Simulation summary

We ran r²SCAN+rVV10 on orthorhombic HgS2Tl2 in Pbam, no. 55 and found that its density-of-states mass of the electrons is 0.37 mₑ, its electron mass in the lightest direction is 0.20 mₑ, its electron mass in the heaviest direction is 1.07 mₑ, its electrons' distance to the next band at their edge is 0.21 eV, its density-of-states mass of the holes is 2.33 mₑ and its hole mass in the lightest direction is 1.00 mₑ.
When monoclinic AgAuF4 in C2/m, no. 12 is calculated with r²SCAN+rVV10, the volume is 15 Å³/atom. In the lab, AgAuF4 (I4/mcm) shows a volume of 15.12 Å³/atom (diffraction).
When Sr2AlSbO6 in I4/m is calculated with DD-r²SCANH with spin-orbit coupling, the computed band gap is 5.8 eV.
When monoclinic HgMoO6Ti in Cm, no. 8 is calculated with r²SCAN+D4, the net magnetic moment is 0.0 μB/atom.
When Ni3CdInS2 in R-3m (compare: mixture) is calculated with RPBE, the volume in RPBE is 17.38 Å³ per atom and the formation energy in RPBE is -0.339 eV per atom.
When orthorhombic GeSe is calculated with HSE, the computed least direct gap is 1.41 eV. Experimentally, it has a smallest direct gap of 1.15 eV (single crystal, room-temperature absorption).
We ran r²SCAN on Ba3Zn2As4 in C2/m and found that its formation energy is -1.1 eV/atom.
We ran r²SCAN+rVV10 on triclinic B2F7Ga in P1, no. 1 and found that its volume is 13 Å³/atom.
We ran r²SCAN+rVV10 on cubic As4S10 in I-43m, no. 217 (spin-unpolarized) and found that its formation energy is 0.2 eV/atom. As measured, As2S5 (amorphous) has a formation enthalpy of -146 kJ/mol, or -0.216 eV/atom (298.15 K).
We ran r²SCAN on orthorhombic Ca3Pd in Cmcm, no. 63 and found that its share of sunlight that a flat surface absorbs is 31 %, its plasmonic quality −ε1/ε2 at 633 nm is 1.43, its reflectance at 633 nm is 71 % and its transmittance of daylight through a film 10 nm thick is 56 %.
We ran r²SCAN on rhombohedral Lu5SbTe4 in R-3m, no. 166 and found that its volume is 27 Å³/atom.
When orthorhombic CrPbSe2 in Cmcm, no. 63 is calculated with r²SCAN, the density is 6.58 g/cm³, the energy above competing phases is 157 meV/atom and the cohesive energy is 3.39 eV/atom.
We ran r²SCAN on Te2O3F2 in Pmn21 and found that its electronic permittivity is 3.22.
We ran r²SCAN on Hg2Mo2O7 in P-1 and found that its volume is 17 Å³/atom.
We ran r²SCAN on cubic Ag2AlLi in Fm-3m, no. 225 and found that its formation energy is -0.2 eV/atom.
When monoclinic BiO4Ta in C2/c, no. 15 is calculated with HSE, the computed band gap is 4.1 eV. In the lab, BiO4Ta (phase not stated) shows a band gap of 2.7 eV.
We ran r²SCAN+rVV10 on monoclinic HgI2Pb2S2 in C2/m, no. 12 and found that its lowest optical vibration is 31 cm⁻¹ and its highest vibration at Γ, with the longitudinal shift is 381 cm⁻¹.
When In2Nb4O11 in R-3c is calculated with r²SCAN, the computed least direct gap is 0.80 eV.
We ran r²SCAN+rVV10 on MgAl2Te4 in I-42m and found that its formation energy is -0.7 eV/atom.
When scheelite-type LuO4V is calculated with r²SCAN, the density is 7.09 g/cm³, the energy above competing phases is 21 meV/atom and the cohesive energy is 6.62 eV/atom. As measured, LuO4V (zircon type, I41/amd) has a density of 6.23 g/cm³.
When hexagonal NSr3Tl in P6_3/mmc, no. 194 is calculated with r²SCAN+rVV10, the computed band gap is 0.0 eV.
We ran r²SCAN on tetragonal BeCl4Li2 in I-42m, no. 121 (remark: without LO-TO splitting) and found that its highest zone-center phonon frequency is 543 cm-1.
When hexagonal ReSc6Te2 in P-62m, no. 189 is calculated with r²SCAN, from the Fermi surface, the mean plasma frequency is 1.91 eV.
When rhombohedral Li3Zn in R-3m, no. 166 is calculated with r²SCAN, the net magnetic moment is 0.0 μB/atom.